Calculated properties

Formula & Symmetry & Case & observed & Theory & Remark & Calculated band gap [eV] \\
\hline
α-cristobalite O$_2$Si & P4$_1$2$_1$2 & +3% uniaxial strain along [001] & unstrained O2Si (phase not stated): band gap 9.0 eV (300 K) & HSE & - & 7.3 \\
YTaN2 & R-3m & - & - & HSE & - & 0.0 \\
In$_2$Mg$_2$O$_5$ & R3m & +1.5% uniaxial strain along [0001] & - & GGA-PBEsol & - & 1.4 \\
Ga4N3As & P3m1 & +3% biaxial strain in the (10-10) plane & - & HSE12 & - & 0.0 \\
Ga$_2$SrTe$_4$ & Cccm & - & Ga2SrTe4 (I4/mcm): band gap 0.93 eV (powder, 295 K, diffuse reflectance) & DD-PBE0 & - & 1.1 \\
SbScSnTe$_4$ & R3m & +2% uniaxial strain along [0001], other dimensions held & - & r²SCAN+rVV10 & - & 0.5 \\
AlCaGaS$_4$ & Cmcm & - & - & B3LYP & - & 3.2 \\
AlAs$_4$Ga$_2$In & I$\bar{4}$ & - & - & LDA & - & 0.6 \\
CsF$_5$Pb$_2$ & I4/mmm & -0.8% uniaxial strain along [100] & - & HSE & - & 4.8 \\
CoNiSi$_2$Zr & I$\bar{4}$m2 & +2% uniaxial strain along [001] & - & r²SCAN+SOC & - & 0.0 \\
InMg$_4$Zn$_2$ & R$\bar{3}$m & on the lattice of Mg4Au2In & - & r²SCAN+SOC & - & 0.0 \\
AuAlTe2 & I-42d & on the lattice of AuGaTe2 & - & GGA-PBEsol & - & 0.2 \\
Cu$_2$Se & Pn$\bar{3}$m & - & Cu2Se (phase not stated): band gap 1.2 eV & HSE & - & 2.8 \\
AgBiBr$_6$Na$_2$ & R3 & - & - & PBEsol+D3(BJ) & - & 2.2 \\
IrSi$_2$ & I4/mcm & - & - & OFR2 & - & 0.0 \\
O$_6$V$_2$Zn & C2 & +1.8% shear strain between [010] and [001] & unstrained O6V2Zn (C2/m): band gap 2.09 eV (powder, diffuse reflectance) & N12-SX & - & 4.1 \\
O$_5$V$_2$ & P$\bar{1}$ & - & O5V2 (Pmmn): band gap 2.1 eV & DD-r²SCANH & - & 3.8 \\
ordered Zr$_{0.5}$Ti$_{0.5}$As & R$\bar{3}$m & - & - & HSE & - & 0.0 \\
NaK2AgO2 & I4/mmm & - & - & PBEsol+D3 & - & 1.1 \\
F$_2$LaS$_2$Sb & Pmn2$_1$ & - & - & HSE & - & 2.6 \\
Ba$_2$LaO$_6$Ru & P$\bar{1}$ & +0.5% biaxial strain in the (100) plane & - & TPSSh & not the ground state & 1.5 \\
BaYBS4 & C2/m & - & - & GGA-PBEsol & - & 1.5 \\
B$_2$HfZr$_2$ & C2/m & - & - & HSE12s & - & 0.0 \\
Hf$_2$S$_4$Se$_6$Sn$_3$ & P3m1 & - & - & GW (G0W0 from r²SCAN) & - & 1.3 \\